Computed values

Formula & Symmetry & Method & Result & experiment \\
\hline
CaY₂F₈ & No. 8 & r2SCAN shifted to the HSE06 gap & E_onset (direct absorption, α = 1/μm) 9.48 eV; calculated absorption onset energy minus bandgap 0.12 eV; E_onset (direct absorption, α = 10/μm) 10.45 eV; direct optical absorption coefficient α at λ = 589 nm 0.00 per μm; ideal solar cell efficiency for a 0.5 μm thick absorber with direct absorption only 0.0 % & - \\
X2-LSO & - & GW (G0W0@r2SCAN) & calculated direct band gap 7.08 eV; quasiparticle residue at the top of the valence band 0.79; Z_CBM 0.86; calculated E_gap with SO coupling 6.96 eV; calculated lowest direct energy gap with spin–orbit effects 6.96 eV & optical gap 6.6 eV (8 K) \\
La₂Pd₄Pt₂Si & No. 139 & DFT (r2SCAN) & orbital-resolved DOS at EF for La 5d (eV⁻¹ per La atom) 0.24; orbital-resolved DOS at EF for La 4f (eV⁻¹ per La atom) 0.048; orbital-resolved DOS at EF for Pd 4d (eV⁻¹ per Pd atom) 0.22; orbital-resolved DOS at EF for Pt 5d (eV⁻¹ per Pt atom) 0.27; orbital-resolved DOS at EF for Si 3p (eV⁻¹ per Si atom) 0.55 & - \\
CaMg₂F₆ & No. 12 & DFT (r2SCAN) & band gap Eg neglecting spin-orbit coupling (r2SCAN) 7.96 eV & - \\
La8Ir5Ag & I-4 & DFT (r2SCAN) & average volume per atom 26.7 A^3/atom & - \\
Zr2TiInC & P4/mmm & DFT (r2SCAN) & average Bader charge of Zr 1.38 e; average Bader charge of Ti 1.17 e; average Bader charge of In -1.56 e; average Bader charge of C -2.36 e & - \\
K₂NaTlP₂ & No. 72 & r2SCAN+rVV10 & energy offset between the first and second valence bands 0.12 eV & - \\
Ni2RhPt9 & P4/mmm & DFT (r2SCAN) & magnitude of the Ni spin magnetic moment with spin-orbit coupling 1.03 Bohr magnetons; magnitude of the Rh spin magnetic moment with spin-orbit coupling 0.85 Bohr magnetons; magnitude of the Pt spin magnetic moment with spin-orbit coupling 0.27 Bohr magnetons; total spin moment (SOC included) 5.12 μB per formula unit & - \\